trigonal WTaTi₂N₄ (P3m1, #156) / DFT-PBEsol / formation energy -1.32 eV per atom
trigonal Al₃NiPt (P3m1, #156), pressure: 8 GPa / DFT (LDA) / mean density of states in a window of roughly ±0.2 eV centred on E_F 0.196 states/eV per atom
rhombohedral ordered Hf₀.₆Zr₀.₄O₂ (R3̄m, #166), pressure: 12 GPa / DFT-PBEsol / a-axis lattice constant 3.514 angstrom / c 43.04 angstrom / density ρ 9.501 g/cm³ / average nearest-neighbor distance ⟨d_NN⟩ 2.144 angstrom / shortest O–neighbor distance in the first coordination shell 2.136 angstrom / d_max from O to its first coordination shell 2.170 angstrom
cubic tantalum monocarbide (TaC) (F4̄3m, #216) / DFT-r2SCAN / cell volume per atom 13.9 Å^3/atom; vs measured: TaC (Fm-3m): volume 11.04 Å³/atom (diffraction)
Ti6AlSiC4 (P-6m2) / DFT-PBEsol / formation energy -0.89 eV per atom
trigonal Nb₂MnCa₃O₉ (P3̄m1, #164) / PBE+U / a-axis lattice constant 5.690 angstrom / c 7.291 angstrom
orthorhombic PbAs₂S₄ (Pnma, #62) / DFT-PBE / a-axis lattice constant 9.469 angstrom / lattice parameter b 3.758 angstrom / c 18.53 angstrom / density ρ 4.888 g/cm³ / average nearest-neighbor distance ⟨d_NN⟩ 2.426 angstrom / shortest S–neighbor distance in the first coordination shell 2.283 angstrom; vs measured: a = 7.89, b = 4.19, c = 19.62 Å (diffraction, on the paper's own axes); PbAs2S4 (sartorite, P21/c): density 5 g/cm³
trigonal Au₆Cs₄S₅ (P31m, #157), +3% (0001) biaxial strain / PET-MAD-S 1.6+D3(BJ) (machine-learned potential) / E_strain 3.401 meV atom⁻¹ / mean in-plane stress (negative in compression) 0.572 GPa
ZnSnN2 (P-6m2) / PET-OMAD-S (machine-learned potential) (remark: doubtful: it includes the strain energy of another functional's geometry) / formation energy 0.70 eV per atom
rhombohedral NbKS₃ (R3m, #160) / MACE-MPA-0 (machine-learned potential) / single-crystal elastic constant C11 63.38 GPa / single-crystal elastic constant C12 42.26 GPa / single-crystal elastic constant C13 23.99 GPa / single-crystal elastic constant C33 61.07 GPa / single-crystal elastic constant C44 -3.22 GPa
cubic TaBaO₃ (Pm3̄m, #221), +1.5% (111) biaxial strain / PET-OMAD-S (machine-learned potential) / E_strain 5.581 meV atom⁻¹ / mean in-plane stress (negative in compression) 4.353 GPa
trigonal bismuth iodide (BiI₃) (P3̄, #147), +2.4% (0001) biaxial strain / PBE+D3(BJ) / strain component in the direction normal to (0001) -0.896 %
Ca2Mg4AsBi3 (Cm), +2.4% uniaxial strain along [001] / SCAN / calculated direct gap E_g,dir 0.553 eV
trigonal Al₄Te₂SeS (P3m1, #156), pressure: 2 GPa / MACE-MPA-0+D3(BJ) (machine-learned potential) / lowest zone-center optical phonon frequency (negative if imaginary) 32.94 cm⁻¹
B1 yttrium mononitride / rev-vdW-DF2 (remark: doubtful: the gap is so narrow that the bands may be crossed or inverted) / calculated VBM–CBM gap 0.14 eV; vs measured: band gap 1.5 eV
cubic Pt₆PbCaO₈ (Pm3̄, #200) / MACE-MPA-0 (machine-learned potential) / incompressibility 185 GPa